Compound	Space group	Case	Theory	Remark	Result	measured
AsGa4P3	P3m1	(11-20) in-plane biaxial strain of -1%	HSE	-	calculated energy gap 1.74 eV	GaP0.75As0.25 (alloy, F-43m): band gap = 2.12 eV (300 K, indirect, single-crystal epitaxial film, optical measurement)
HfInTi	P4/nmm	-	PET-OMat-S (machine-learned potential)	-	mean atomic volume 21.6 Å³/atom	-
Cu2PdPt	Fm-3m	-	GGA-PBEsol	-	formation energy -0.10 eV/atom	-
Hg4STe3	P3m1	-	DFT-LDA	-	mean atomic volume 31.3 Å³/atom	-
MgPb4S3Se2	I4mm	-	TASK	-	electron effective mass 0.43 m₀	-
Pt4Al3Ge	Pm	-	r²SCAN	-	bulk modulus 156 GPa	-
BrCs2IO8	I-4m2	(001) in-plane biaxial strain of +0.5%	r²SCAN	-	strain energy per atom 0.098 meV per atom; ⟨σ∥⟩ (tension positive) 0.158 GPa	-
MnCuAl2	P4/mmm	-	GGA-PBEsol	-	formation energy -0.24 eV/atom	-
NbOsP	F-43m	-	GGA-PBEsol	without LO-TO splitting	top zone-centre optical mode 260 cm^-1	-
PbSnTe2	R3m	-	optB88-vdW	-	mean atomic volume 35.0 Å³/atom	-
Ti4MoPd	P4/mmm	-	r²SCAN	-	density of electronic states g(E) within roughly 0.2 eV on either side of the Fermi level 1.221 states/eV per atom; unscreened plasma energy averaged over polarisation directions 4.092 eV; free-carrier plasma energy in the ab plane 4.607 eV; free-carrier plasma energy in the c direction 2.789 eV; product of resistivity and electron mean free path, averaged over directions 9.500 10⁻¹⁶ Ω m²; ab-plane ρ × λ 7.512 10⁻¹⁶ Ω m²	-
CdMgS3Zn	Cm	-	DFT-LDA	-	mean atomic volume 21.4 Å³/atom	-
AlO4ScZn	R3m	-	mBJ	doubtful	electron effective mass 2.55 m₀	-
NaO	C2/m	-	r2SCAN+D3(BJ)	-	average high-frequency dielectric constant 2.317; long-wavelength index of refraction (isotropic average) 1.522	-
scheelite SrWO4	I41/a	-	GGA-PBEsol	-	softest optical mode frequency at q = 0 (negative if unstable) 68.78 cm^-1; κl,avg (300 K) 2.498 W/(m·K); lattice contribution to the thermal conductivity normal to the c axis at 300 K 2.574 W/(m·K); phonon thermal conductivity along the c-axis at 300 K 2.345 W/(m·K); isotropic average of the lattice thermal conductivity tensor at 300 K in the absence of isotopic disorder 2.507 W/(m·K)	thermal conductivity = 3 W/(m K) (single crystal, 298 K), thermal conductivity = 3.133 W/(m K) (in the basal plane, 303.15 K, laser flash diffusivity with DSC specific heat), thermal conductivity = 2.95 W/(m K) (along c, at 303 K, by the laser flash method, on a single crystal)
CSc6Y2	Fm-3m	-	SevenNet-0 (machine-learned potential)	without LO-TO splitting	top zone-centre optical mode 331 cm^-1	-
AuO5PZr	C2/c	-	GGA-PBEsol	doubtful	harmonic average of the effective mass of holes over crystal directions 3.383 m₀	-
Zr2TeS	Pmc21	-	MACE-MPA-0 (machine-learned potential)	-	formation energy -1.09 eV/atom	-
CuGaO2	C2/m	-	GGA-PBEsol	doubtful: it relaxed to a cell whose proportions differ from the given one's by over 8%	κl,avg (300 K) 30.35 W/(m·K); lattice contribution to the thermal conductivity normal to the c axis at 300 K 23.14 W/(m·K); phonon thermal conductivity along the c-axis at 300 K 44.77 W/(m·K); isotropic average of the lattice thermal conductivity tensor at 300 K in the absence of isotopic disorder 30.98 W/(m·K)	-
half-Heusler VCoSn	F-43m	-	r²SCAN	-	calculated energy gap 0.86 eV	-
PtS2Se4Ti2	P3m1	with the lattice vectors of Sn2PtS2Se4	rVV10	-	softest optical mode frequency at q = 0 (negative if unstable) -64.12 cm^-1	-
Hf3SSe5	P3m1	-	r2SCAN+rVV10	-	formation energy -1.60 eV/atom	-
S2SeTeZn4	R3m	-	r²SCAN	-	harmonic average of the effective mass of holes over crystal directions 0.309 m₀	-
O4SiSn	C2221	-	HSE	doubtful	harmonic average of the effective mass of holes over crystal directions 4.204 m₀	-
AlB2-type B2Hf	P6/mmm	-	rSCAN	-	density of electronic states g(E) within roughly 0.2 eV on either side of the Fermi level 0.091 states/eV per atom	-
K2Li2SeTe	P4mm	under uniaxial strain of -2.4% in the [110] direction	r²SCAN	-	mean lateral strain ε_lat 0.550 %	-
Ag2AlBS4	I-4	-	vdW-DF-cx	-	calculated energy gap 2.18 eV	-
O4SiTi	C2221	-	rigid-ion Morse (force field)	without LO-TO splitting	top zone-centre optical mode 1057 cm^-1	-
AcCuF6	C2/m	at p = 10 GPa	r²SCAN	-	magnetic moment per atom 0.00 μB/atom	-
IrSi2	Pnnm	-	r²SCAN	-	formation energy -0.41 eV/atom	-
TaPdSi	Pnma	-	PET-OMAD-S (machine-learned potential)	-	VRH shear modulus G 77.07 GPa; modulus of elasticity (Hill average) 205.3 GPa; Poisson's ratio (Hill) 0.332; polycrystalline P-wave velocity 5.075 km s⁻¹; transverse acoustic velocity vT in polycrystalline form 2.547 km s⁻¹; elastic Debye temperature θD 347.2 K	-
Mn2OsSi	Pmmm	-	PBEsol+SOC	doubtful	magnetic moment per atom 0.50 μB/atom	-